First-principles data

When MgCuZn in I4mm is calculated with hybrid DFT (HSE06), the calculated band-gap energy is 0.00 eV.

When GeSe2 in P41212 is calculated with DFT (PBEsol), the static dielectric constant κ is 14.3.

When KNaZnTe2 in I-4m2, No. 119 is calculated with hybrid DFT (HSE06), the calculated band-gap energy is 1.86 eV.

We ran PET-OMat-S (machine-learned potential) on ScPd2Ag in P4/mmm, No. 123 and found that its ΔE_f is -0.68 eV per atom.

We ran PET-MAD-S 1.6 (machine-learned potential) on chalcopyrite copper gallium disulfide and found that its mean atomic volume is 18.6 Å³/atom. As measured, it has a volume of 18.75 Å³/atom (diffraction).

When dipalladium silicide in P4/nmm, No. 129 is calculated with MN12-SX, the calculated band-gap energy is 0.00 eV. As measured, Pd2Si (P-62m) has a band gap of 0 eV (a metal, no gap).

When HgZn4S5 in I-4, No. 82 is calculated with DFT (PBEsol), the K_0 is 75 GPa.

We ran hybrid DFT (HSE06) on Na2CaHfTe4 in P2/m, No. 10 (-2.4% biaxial strain in (001), no Poisson relaxation) and found that its lowest optical phonon frequency at Γ (imaginary shown as negative) is 49.75 cm^-1.

We ran WC on YCuNiGe2 in I-4m2, No. 119 (remark: doubtful: it includes the strain energy of another functional's geometry) and found that its ΔE_f is -0.61 eV per atom.

We ran GAM on Mn2Mo in Fmmm, No. 69 (remark: doubtful) and found that its density of electronic states g(E) within roughly 0.4 eV on either side of the Fermi level is 1.118 states/eV per atom, its electron spin polarization in an energy window around E_F is -28.40 % and its maximum atom-resolved spin moment is 3.328 Bohr magnetons.

We ran DFT (PBEsol) on Mg3Zn3S2Se4 in Cm, No. 8 (remark: without LO-TO splitting) and found that its top zone-centre optical mode is 345 cm^-1.

We ran hybrid DFT (HSE06) on MoW2Ru9 in P-3m1, No. 164 and found that its ΔE_f is -0.02 eV per atom.

When zinc silicon nitride in I-42d, No. 122 is calculated with PET-MAD-S 1.6 (machine-learned potential), the K_0 is 205 GPa.

We ran HSE06+D3(BJ) on HfSn2S6 in R-3 (remark: without LO-TO splitting) and found that its top zone-centre optical mode is 343 cm^-1.

We ran GAM on Na2CdSnTe4 in I-4, No. 82 (using the Na2ZnSnTe4 cell parameters) and found that its calculated E_g^dir is 1.121 eV.

We ran hybrid DFT (HSE06) on LuHgOS in Cmme, No. 67 and found that its lowest optical phonon frequency at Γ (imaginary shown as negative) is -248.7 cm^-1.